DFT results

Crystal	Space group	System	Method	Remark	Result	experiment
Si2CGe	P3m1	at 12 gigapascals	GFN1-xTB (tight binding)	-	DOS within ~0.2 eV of EF 0.223 states/eV per atom	-
HfTaO4	Cmmm	-	MACE-MPA-0 (machine-learned potential)	-	min. optical phonon freq. at Γ (imag. as negative) 78.65 1/cm	-
Ge4SSeTe2	Pm	-	DFT (LDA)	-	harmonic average of the effective mass of holes over crystal directions 0.503 m_0	-
ZrSi5N8	I-4	lattice fixed to that of GeSi5N8	DFT-PBE	without LO-TO splitting	top zone-centre optical mode 1020 1/cm	-
rock-salt ZnO	-	ε_biax = -3% in the (110) plane	LDA+U	-	theoretical bandgap energy 1.39 eV	unstrained ZnO (P63mc): band gap 3.2 eV (300 K)
Zr2Ge2PCl	P4mm	-	PET-MAD-S 1.6 (machine-learned potential)	without LO-TO splitting	top zone-centre optical mode 286 1/cm	-
HfNbAlC	P-6m2	-	PET-MAD-S 1.6 (machine-learned potential)	-	energy per atom referenced to the P-3m1-ordered phase with 0% unlike pairs -20.82 meV atom⁻¹	-
TaMoN2	P-3m1	-	DFT-PBEsol	-	lattice parameter a 2.864 Å; unit-cell edge length c 5.731 Å; volumetric mass density 12.44 g/cm³; ⟨dNN⟩ 2.183 Å; smallest first-neighbour distance of tantalum 2.197 Å; maximum first-shell bond length around tantalum 2.197 Å	-
Cs2HfCl3I3	R3m	-	DFT-PBE	doubtful	me* 1.82 m_0	-
Zr2CN	P4/mmm	uniaxially strained by +2.25% along [100], zero transverse strain	DFT-PBEsol	-	density of states at the Fermi level 0.246 states/eV per atom; mean Fermi speed 7.887 10⁵ m/s; strain energy 8.935 meV atom⁻¹; uniaxial tensile stress (negative in compression) 10.17 GPa	-
WMoS4	P-6m2	ε_biax = +3% in the (0001) plane, all other strains zero	GFN1-xTB (tight binding)	doubtful: it relaxed to a cell whose proportions differ from the given one's by over 8%	theoretical bandgap energy 0.38 eV	unstrained WMoS4 (alloy, P63/mmc): band gap 1.4 eV (photoluminescence at ambient conditions)
wurtzite GaSb	P6_3mc	-	PET-OMAD-S (machine-learned potential)	-	min. optical phonon freq. at Γ (imag. as negative) 40.07 1/cm	-